Computed values

We ran LAK on Cu3Pt [I4/mmm, No. 139] (remark: doubtful: it includes the strain energy of another functional's geometry) and found that its ΔHf is -0.17 eV per atom. In the lab, Cu3Pt (Pm-3m) shows a formation enthalpy of -43.19 kJ/mol (powder, direct synthesis calorimetry).
We ran MS1 on YBiO3 [P3m1] (1 + 1 superlattice) and found that its ΔHf is -2.38 eV per atom.
We ran MS-PBEl on Mg2AuAgY4 [P4/nmm, No. 129] (2 + 2 superlattice) (remark: doubtful: it includes the strain energy of another functional's geometry) and found that its ΔHf is -0.34 eV per atom.
When Mg2Cd2CoCu3 [P4/mmm] (2 + 2 superlattice) is calculated with DFT (PBEsol), the ΔHf is 0.07 eV per atom.